Shear modulus: theory against experiment

Ti2CS (P63/mmc). Calculations give 145 GPa with GGA-PBEsol, 140 GPa with PBE0, 139 GPa with rev-vdW-DF2, 165 GPa with HSE06+D3 and 153 GPa with LDA. In the lab it is 128 GPa (hexagonal MAX phase, polycrystal, 298 K, sound velocities) and 125 GPa (hexagonal 211 MAX phase, ceramic, 300 K, ultrasonic echo-pulse).

SrCuSb (P63/mmc). Calculations give 31.49 GPa with PET-OMat-S (machine-learned potential), 36.59 GPa with GGA-PBEsol, 38 GPa with r²SCAN and 39.9 GPa with r²SCAN+rVV10. In the lab it is 35 GPa (polycrystal, 99% dense, 295 K, sing-around ultrasonics).

CaMg2 (P63/mmc). Calculations give 13.69 GPa with PET-OMat-S (machine-learned potential), 20 GPa with GGA-PBE and 22.6 GPa with r²SCAN. Measurements give 21.3 GPa (single crystal, Hill average of measured single-crystal elastic constants).

NdPO4 (P21/c). Calculations give 60.4 GPa with PBE0, 59.8 GPa with HSE06, 60.9 GPa with optB86b-vdW, 62.2 GPa with r²SCAN and 60.4 GPa with GGA-PBEsol. Experiment gives 61 GPa (polycrystal) and 63 GPa (polycrystal).

CaSnO3 (Pnma). Calculations give 81.5 GPa with GGA-PBEsol, 90.6 GPa with PBE0, 92.5 GPa with r²SCANh, 77.3 GPa with GGA-PBE and 89 GPa with r²SCAN. Experiment gives 88 GPa (powder, ultrasonic interferometry) and 89.3 GPa (powder, ultrasonic interferometry).

X2 phase Y2SiO5. Calculations give 63 GPa with r²SCAN and 64 GPa with r²SCAN+rVV10. In the lab it is 47 GPa (X2, ceramic).

hcp Tm (P63/mmc). Calculations give 32 GPa with vdW-DF3-opt2, 32.7 GPa with AM05, 32.9 GPa with GGA-PBEsol, 32.9 GPa with OFR2 and 33 GPa with r²SCAN. Experiment gives 30.4 GPa, 30.5 GPa (CRC handbook value) and 29.1 GPa (hcp).

diamond-cubic Ge (Fd-3m). Calculations give 56.1 GPa with HSE06, 61.6 GPa with r²SCAN0, 44.04 GPa with GGA-PBE, 51.3 GPa with LDA and 56.9 GPa with PBE0. In the lab it is 52 GPa (diamond cubic, 300 K, square root of c44(c11-c12)/2 from single-crystal constants), 54.8 GPa, 56.4 GPa (treated as isotropic solid) and 55 GPa (polycrystal, 298 K).

α-GeTe (R3m). Calculations give 35.57 GPa with LDA, 29 GPa with r²SCAN+rVV10, 24 GPa with r²SCAN, 23.98 GPa with GGA-PBE and 33.41 GPa with GGA-PBEsol. Experiment gives 23.4 GPa (ultrasonic pulse-echo time of flight) and 20 GPa (resonant ultrasound spectroscopy at room temperature).

NaCl-type SnTe. Calculations give 27.64 GPa with GGA-PBE, 30.1 GPa with PBE0, 30.73 GPa with r²SCAN, 32.84 GPa with LDA and 31 GPa with GGA-PBEsol. Experiment gives 20.8 GPa (isotropic average of measured elastic constants) and 19.7 GPa (ultrasonic pulse echo).

γ-Si3N4 (Fd-3m). Calculations give 248.6 GPa with GGA-PBE, 263.9 GPa with LDA, 274 GPa with r²SCAN, 254.7 GPa with GGA-PBEsol and 238.9 GPa with SevenNet-l3i5 (machine-learned potential). In the lab it is 148 GPa (γ, spinel, nanoindentation) and 247.5 GPa (cubic spinel (gamma), ceramic, Brillouin scattering).

Sm3Ga5O12 garnet. Calculations give 86.8 GPa with r²SCAN. In the lab it is 85.06 GPa (garnet, 293 K, Hill average of single-crystal elastic constants, ultrasonic pulse).